Q: What does r2SCAN give for In substituting for Ga (next to 3 As and 1 Sb) in Ga5Al2As3Sb4 in Imm2 (1 in 10)?
A: The a-axis length is 4.234 Å, the lattice parameter b is 29.64 Å, the length of lattice vector c is 5.951 Å, the average distance from the dopant site to its 4 nearest neighbors is 2.687 Å and the relative change in volume per atom is 1.498 %.

Task: estimate the rVV10 result for Sb4Te3 in C2/m.
Answer: a-axis length 7.632 Å, lattice parameter b 4.404 Å and length of lattice vector c 28.32 Å

Task: estimate the r2SCAN result for orthorhombic Ca₅Hg₃ in No. 69.
Answer: a-axis length 11.43 Å, lattice parameter b 11.46 Å and length of lattice vector c 15.01 Å

Task: estimate the r2SCAN result for tetragonal Pd₅CuAs in No. 123.
Answer: a-axis length 3.952 Å and length of lattice vector c 6.810 Å

Task: estimate the r2SCAN result for Ga4AlP4Sb in Cm.
Answer: a-axis length 13.10 Å, lattice parameter b 3.952 Å and length of lattice vector c 9.691 Å

Experimentally, SrNiF4 (Cmc21) has a = 3.935, b = 14.435, c = 5.653 Å (X-ray diffraction, on the paper's own axes).
Q: What does HSE06 give for SrNiF4 in Cmc21 (remark: not the ground state)?
A: The a-axis length is 3.997 Å, the lattice parameter b is 14.59 Å, the length of lattice vector c is 5.632 Å, the D_calc is 4.497 g cm⁻³, the mean nearest-neighbor separation is 2.071 Å and the shortest nearest-neighbor distance is 1.976 Å.

Task: estimate the r2SCAN result for the point defect Ni(Cu) (14-fold site) in monoclinic WRuCu₂Al₆ in No. 5 (1 in 6).
Answer: a-axis length 4.266 Å, lattice parameter b 15.15 Å, length of lattice vector c 4.310 Å, average distance from the dopant site to its 14 nearest neighbors 2.790 Å and relative change in volume per atom -0.434 %

Q: What does r2SCAN give for NbS in P3m1?
A: The a-axis length is 3.300 Å and the length of lattice vector c is 3.315 Å.

Q: What does PBEsol give for monoclinic NaMg₂AlSeS₃ in No. 8?
A: The a-axis length is 8.580 Å, the lattice parameter b is 8.664 Å, the length of lattice vector c is 6.542 Å, the D_calc is 2.437 g cm⁻³, the mean nearest-neighbor separation is 2.379 Å and the angle between the a and c axes of the conventional cell is 129.9 degrees.

Q: What does r2SCAN give for Pb substituting for Si in stishovite (SiO2) in P42/mnm (1 in 16)?
A: The a-axis length is 4.240 Å, the length of lattice vector c is 2.718 Å, the average distance from the dopant site to its 6 nearest neighbors is 2.040 Å and the relative change in volume per atom is 4.504 %.

Task: estimate the r2SCAN result for trigonal MgRh₂Zn₃Si₂ in No. 156.
Answer: a-axis length 4.061 Å and length of lattice vector c 8.342 Å

Task: estimate the HSE06 result for the point defect Cl(N) (site 1 of 2) in orthorhombic beryllium silicon nitride (12.5% Cl).
Answer: a-axis length 5.184 Å, lattice parameter b 5.902 Å, length of lattice vector c 4.816 Å, average distance from the dopant site to its 4 nearest neighbors 2.250 Å and relative change in volume per atom 11.11 %

Task: estimate the r2SCAN result for Cs2HgF5 in P4/mmm.
Answer: a-axis length 6.376 Å and length of lattice vector c 4.593 Å

Task: estimate the PBEsol result for the point defect Co(Ni) in tetragonal nickel disilicide in No. 139 (under -0.75% of biaxial strain in the (001) plane, 1 in 8).
Answer: a-axis length 3.783 Å, length of lattice vector c 5.405 Å, average distance from the dopant site to its 8 nearest neighbors 2.298 Å and relative change in volume per atom -0.775 %

Q: What does r2SCAN give for orthorhombic Cd₂HgZnTe₄ in No. 38?
A: The a-axis length is 4.572 Å, the lattice parameter b is 9.122 Å and the length of lattice vector c is 12.88 Å.

Task: estimate the r2SCAN result for tetragonal Mg₄Pd₃In in No. 123.
Answer: a-axis length 4.418 Å and length of lattice vector c 7.025 Å

Task: estimate the r2SCAN result for the point defect Pb(Ge) in tetragonal CdIn₂GeAs₄ in No. 121 (1 in 4).
Answer: a-axis length 6.089 Å, length of lattice vector c 11.86 Å, average distance from the dopant site to its 4 nearest neighbors 2.685 Å and relative change in volume per atom 2.247 %

Q: What does r2SCAN give for S substituting for Cl in Tl3ClBr2 in C2/m (1 in 5)?
A: The a-axis length is 8.019 Å, the lattice parameter b is 13.91 Å, the length of lattice vector c is 4.611 Å, the average distance from the dopant site to its 6 nearest neighbors is 3.031 Å and the relative change in volume per atom is -2.417 %.

Q: What does r2SCAN give for the point defect Ba(Rb) in trigonal RbKPb₂As₂ in No. 156 (1 in 4)?
A: The a-axis length is 4.383 Å, the length of lattice vector c is 12.53 Å, the average distance from the dopant site to its 3 nearest neighbors is 3.166 Å and the relative change in volume per atom is 0.790 %.

Task: estimate the r2SCAN result for the point defect La(Ba) in antiperovskite Ba₃SnO (8.33% La).
Answer: a-axis length 5.433 Å, average distance from the dopant site to its 2 nearest neighbors 2.416 Å and relative change in volume per atom -1.901 %

Q: What does r2SCAN give for Ag substituting for Bi in Pt5GaBi in P4/mmm (1 in 4)?
A: The a-axis length is 3.933 Å, the length of lattice vector c is 7.814 Å, the average distance from the dopant site to its 8 nearest neighbors is 2.786 Å and the relative change in volume per atom is -1.106 %.

Task: estimate the r2SCAN result for the point defect As(Se) (next to 2 Al) in monoclinic LaAlSe₃ in No. 12 (1 in 18).
Answer: a-axis length 12.82 Å, lattice parameter b 9.222 Å, length of lattice vector c 4.514 Å, average distance from the dopant site to its 2 nearest neighbors 2.437 Å and relative change in volume per atom 0.157 %

Task: estimate the r2SCAN result for triclinic SrPtAu₁₁ in No. 2.
Answer: a-axis length 5.679 Å, lattice parameter b 7.120 Å and length of lattice vector c 7.229 Å

Task: estimate the r2SCAN result for the point defect Nb(Hf) in tetragonal Hf₂AlGe₄ in No. 115 (1 in 8).
Answer: a-axis length 3.740 Å, length of lattice vector c 9.228 Å, average distance from the dopant site to its 10 nearest neighbors 2.826 Å and relative change in volume per atom -1.044 %